Calculated properties

DFT (r2SCAN) predicts that CaAu2Sn2 (space group I4/mmm) has a ρ of 9.056 g/cm³, an average nearest-neighbor distance of 2.906 Å, a unit-cell edge length a of 4.689 Å, a cell length c of 11.20 Å and a mean Sn-site bond distance (CN = 5) of 2.745 Å.
DFT (PBEsol) gives Rh3Si (space group I4/mcm, No. 140) a ρ of 10.63 g/cm³, an average nearest-neighbor distance of 2.445 Å, a unit-cell edge length a of 5.144 Å, a cell length c of 7.953 Å and a mean radius of the first coordination shell around the rhodium site of 2.696 Å.
PBE0+SOC gives Cd3Zn2S4Se (space group R3m, No. 160) (-1.5% uniaxial strain along [11-20]) a calculated direct band gap of 2.232 eV, an energy relative to the unstrained structure of 1.042 meV per atom and a uniaxial stress (+ tensile, − compressive) of -0.936 GPa.
r2SCANh gives Al5N2P2As (space group Imm2) a calculated band gap of 1.99 eV.
DFT (PBEsol) gives PtAg5 (space group P-62m, No. 189) a stiffness matrix element C33 of 226.0 GPa, a stiffness matrix element C44 of 33.76 GPa, a direction-averaged ωp of 6.886 eV, a Drude plasma frequency for light polarized in the basal plane of 6.996 eV, a free-carrier plasma energy in the c direction of 6.661 eV and an orientationally averaged ρλ figure of merit of 10.35 10⁻¹⁶ Ω m².
SevenNet-l3i5 (machine-learned potential) gives TaNbRu4Pt2 (space group I4/mmm, No. 139) (remark: without LO-TO splitting) an ω_max(Γ) of 201 cm⁻¹.
DFT (PBEsol) gives Zr4GeC2As (space group P-6m2, No. 187) a Voigt–Reuss–Hill shear modulus of 98.37 GPa, a Young's modulus (Voigt–Reuss–Hill average) of 245.4 GPa, a stiffness matrix element C11 of 267.8 GPa, a stiffness matrix element C12 of 89.81 GPa, a stiffness matrix element C13 of 116.2 GPa and a stiffness matrix element C33 of 279.0 GPa.
DFT-LDA predicts that Hf2S4BrCl3 (space group P1, No. 1) (remark: doubtful: it includes the strain energy of another functional's geometry) has a mixing enthalpy with respect to P-1 HfS2Br2 and P-1 HfS2Cl2 of 2.275 meV per atom.
PET-OMat-S (machine-learned potential) gives RuPt (space group P-3m1) a formation energy from the elements of 0.00 eV/atom.
DFT (r2SCAN) gives ordered Si0.5Ge0.5O2 (space group I-4, No. 82) an orientationally averaged electronic relative permittivity εr,∞ of 2.374, a mean long-wavelength refractive index of 1.541 and a birefringence n∥ − n⊥ relative to the optic axis of 0.009.
DFT (PBEsol) predicts that Ca2P (space group Pnnm) (on the lattice of Sr2P) has a calculated band gap of 0.00 eV.
DFT-LDA predicts that Pd6In3Hf2Ga (space group Cmmm) (remark: doubtful: it includes the strain energy of another functional's geometry) has a formation energy from the elements of -0.64 eV/atom.
DFT (PBEsol) gives Ta3WCo2 (space group Fmm2, No. 42) a density of states N(E) averaged over approximately EF ± 0.2 eV of 0.866 states/eV per atom.
hybrid DFT (HSE06) predicts that In3Al2P4N (space group R3m) has a calculated direct band gap of 0.209 eV.
PBEsol+D3 predicts that CdZnSi2As4 (space group I-4, No. 82) has a reciprocal of the direction-averaged inverse hole effective mass of 0.168 m0.
DFT (r2SCAN) gives CaCd7O8 (space group P3m1) an average volume per atom of 16.4 Å3/atom.
r2SCAN+rVV10 predicts that Y2NiZnSi2 (space group Pmm2, No. 25) has a formation energy from the elements of -0.80 eV/atom.
SevenNet-0 (machine-learned potential) predicts that ordered GaAs0.8Sb0.2 (space group R3m, No. 160) has a formation energy from the elements of -0.29 eV/atom.
SevenNet-0 (machine-learned potential) gives ordered GaP0.4As0.6 (space group C2, No. 5) (remark: without LO-TO splitting) an ω_max(Γ) of 326 cm⁻¹.
TM predicts that ordered In0.8Ga0.2N (space group R3m, No. 160) has an average volume per atom of 14.8 Å3/atom.
hybrid DFT (HSE06) gives ε-diindium trisulfide (-2% biaxial strain in the (11-20) plane) a unit-cell edge length a of 6.522 Å, a cell length c of 17.31 Å, a ρ of 4.991 g/cm³, an average nearest-neighbor distance of 2.531 Å, a distance from sulfur to the closest atom in its first coordination shell of 2.525 Å and a longest S bond length in the first coordination shell of 2.731 Å. When unstrained In2S3 (R-3c) is measured, a = 6.561, c = 17.57 Å (diffraction). When unstrained In2S3 (β, I41/amd) is measured, the density is 4.613 g/cm³ (single crystal).
GFN1-xTB (tight binding) predicts that Si10GeC (space group Cm, No. 8) has an average volume per atom of 20.2 Å3/atom.
SevenNet-l3i5 (machine-learned potential) predicts that YHfZr (space group P3m1, No. 156) has a stiffness matrix element C44 of 11.23 GPa, a ν_VRH of 0.387, an aggregate compressional wave velocity VP of 3.609 km s⁻¹, an isotropic aggregate VS of 1.552 km s⁻¹ and a ΘD (elastic) of 176.2 K.
DFT-LDA predicts that NiAs-type PtSn (space group P63/mmc) has a density of states N(E) averaged over approximately EF ± 0.2 eV of 0.357 states/eV per atom and an average Fermi velocity of 9.814 10⁵ m/s.